Calculated properties

Crystal, Space group, Case, Functional, Result, measured
Nb2NiSi2, Immm, -, DFT-PBEsol, ΔH_f -0.80 eV per atom, -
Ba2ZrSnO6, "I4/mmm, tetragonal", "F_O center, 1 in 18", SevenNet-0 (machine-learned potential), substitutional energy -0.30 eV, -
InGaN2(0 1 0) surface, "Pmc21, orthorhombic", 11.6 Å film, hybrid DFT (HSE06), conduction band minimum below the vacuum level 3.80 eV, -
Zr4Bi3, "I-43d, cubic", "V_Bi⁰ center, 28-atom cell", DFT (r2SCAN), mean outward displacement of first-shell atoms from the defect site -0.355 Å; maximum atomic displacement in the host lattice 1.964 Å, -
AgAl, Fd-3m, -, EAM (force field), volume 16.6 Å³/atom, AgAl (R-3m): volume 17.18 Å³/atom (diffraction)
Nb3Ni, "Pm-3n, cubic", -, SOGGA, density of states within about 0.4 eV of the Fermi energy 1.116 states/eV per atom, -
beta-gallium selenide, -, "Cr_Ga center, 1 in 16", PBEsol+DMFT, maximum long-time d-shell magnetic moment in the paramagnetic phase 3.753 μ_B; largest instantaneous d-electron local moment 3.931 μ_B, -
Ni2AlP, P21/c, "(010) surface, 8.2 Å film", DFT-PBEsol, workfunction 4.72 eV, -
B2 CoAl, Pm-3m, -, DFT-PBEsol, density of states within about 0.4 eV of the Fermi energy 0.498 states/eV per atom, -
Pt3Ni5(1 1 0) surface, "P4/mmm, tetragonal", 9.4 Å film, MEAM (force field), specific surface energy 1.96 J/m², -
Zr2TiAl(1 1 0) surface, "Fm-3m, cubic", 9.5 Å film, DFT (r2SCAN), mean nearest-neighbour (NN) spacing 2.845 Å; height difference between the highest and lowest nuclei in the film 7.271 Å; shortest interatomic distance 2.823 Å, -
Ba2RuZnN, "P4/mmm, tetragonal", -, DFT (r2SCAN), lattice parameter a 5.747 Å; lattice constant c 3.810 Å, -
HfZrN(11-20) surface, "P3m1, trigonal", 14.5 Å film, PET-OMat-S (machine-learned potential), specific surface energy 1.92 J/m², -
Sc2CuGe2, C2/m, -, HISS, density of states within about 0.4 eV of the Fermi energy 0.416 states/eV per atom, -
CuAlSTe, Cc, "(010) surface, 15.9 Å film", DFT (r2SCAN), ionization potential (IP) 5.39 eV, -
Hf3CN2, "P-1, triclinic", "V_Hf⁰ center (site 1 of 4), 24-atom cell, from the pure elements", DFT (r2SCAN), ΔE_f 3.78 eV, -
WTiO4, "I-4m2, tetragonal", "F_O center (next to 2 Ti and 1 W), 25% F", r2SCAN-L, density of states within about 0.4 eV of the Fermi energy 0.323 states/eV per atom, -
EuCdSn, "P63mc, hexagonal", -, DFT-PBEsol, spin polarisation near the Fermi level 94.58 %; largest single-site spin moment (m_max) 6.861 μ_B, -
TiIrAl3, "Pm-3m, cubic", -, DFT (r2SCAN), density of states within about 0.4 eV of the Fermi energy 0.598 states/eV per atom; spin polarisation near the Fermi level 50.60 %; largest single-site spin moment (m_max) 0.950 μ_B, -
Rb2MgCdF6, "Fm-3m, cubic", "Hg_Cd center, 1 in 4", hybrid DFT (HSE06), substitutional energy 2.59 eV, -
FeRh6Pt, "P4/mmm, tetragonal", "Os_Fe center, 1 in 4", DFT (r2SCAN), density of states within about 0.4 eV of the Fermi energy 1.177 states/eV per atom; spin polarisation near the Fermi level 1.64 %; net spin magnetisation per cell 3.867 μ_B; largest single-site spin moment (m_max) 3.407 μ_B, -
AuCrTe2, R-3m, "(11-20) surface, 3.9 Å film", r2SCAN+rVV10, density of states within about 0.2 eV of the Fermi energy 0.305 states/eV per atom; spin polarisation near the Fermi level 100 %; largest single-site spin moment (m_max) 3.434 μ_B, -
SrNi6P2, P4/mmm, -, DFT (r2SCAN), lattice parameter a 3.812 Å; lattice constant c 8.656 Å, -
CaH2PbO2Br2(0 1 0) surface, "Cm, monoclinic", 9.7 Å film, HSEsol, calculated band gap E_g 3.90 eV, -